Computed values

r2SCAN predicts that ScO(OH) in Pmn2$_{1}$ has a calculated bandgap of 4.99 eV.
HSE06 predicts that Li$_{4}$Cu$_{2}$S$_{3}$ in Fmmm has a calculated bandgap of 2.57 eV.
r²SCAN+rVV10 gives Na$_{2}$MgGeS$_{4}$ in Pc a calculated bandgap of 3.13 eV.
GW (G0W0@r²SCAN) gives Cs2O2 in Immm a calculated bandgap of 3.86 eV.
r2SCAN gives NaNbS$_{2}$ in P6$_{3}$/mmc a calculated bandgap of 0.80 eV.
HSE06 gives Cs2Zn10P3Br13 in Pc a calculated bandgap of 3.27 eV.
DD-RSH-CAM with spin-orbit coupling predicts that ordered Rb$_{0.5}$K$_{0.5}$Te in P6$_{3}$/mmc has a calculated bandgap of 2.01 eV.
DD-r²SCANH with spin-orbit coupling gives SrCdSbBr in P-3m1 a calculated bandgap of 1.41 eV.
HSE06 gives HfS2 in R-3m a calculated bandgap of 1.77 eV. In the lab, HfS2 (P-3m1) shows a band gap of 1.96 eV.
r²SCAN+rVV10 predicts that Cu$_{2}$ZnI$_{4}$ in I-42m has a calculated bandgap of 2.13 eV. Experiment gives Cu2ZnI4 (I-42m) a band gap of 3.1 eV (film, optical absorption).
r2SCAN predicts that In3Sn4P3Se4 in P1 has a calculated bandgap of 0.96 eV.
r²SCAN+rVV10 predicts that BiSeBr in P3m1 has a calculated bandgap of 1.55 eV. Experimentally, BiSeBr (Pnma) has an optical gap of 1.54 eV (light polarised E perpendicular to c).
HSE06 gives Cs$_{3}$Sb$_{2}$I$_{9}$ in R3m a calculated bandgap of 2.12 eV. Experimentally, Cs3Sb2I9 (phase not stated) has a band gap of 1.95 eV.
HSE06 gives LuCuS2 in R3m a calculated bandgap of 2.04 eV.
HSE06 predicts that BeNH in P4/nmm has a calculated bandgap of 4.87 eV.
HSE06 predicts that Tl$_{3}$BO$_{3}$ in P6$_{3}$/m has a calculated bandgap of 2.09 eV.
PBEsol gives BiGaO$_{3}$ in R3c a calculated bandgap of 3.04 eV.
r²SCAN+rVV10 gives TiO(C$_{2}$O$_{4}$) in Imm2 a calculated bandgap of 3.34 eV.
HSE06 predicts that NaSbI4 in C2/m has a calculated bandgap of 2.02 eV.
HSE06 predicts that Rb$_{3}$TaSe$_{4}$ in Pnma has a calculated bandgap of 3.17 eV.
r²SCAN+rVV10 gives PbPtC4N4 in #13 a calculated bandgap of 1.66 eV.
HSE06 predicts that AuI in Cmme has a calculated bandgap of 1.91 eV.
HSE06 predicts that HgZn$_{2}$S$_{3}$ in Cmc2$_{1}$ has a calculated bandgap of 2.17 eV.
G0W0 with spin-orbit coupling predicts that Li$_{3}$PH$_{2}$ in Pmc2$_{1}$ has a calculated bandgap of 3.56 eV.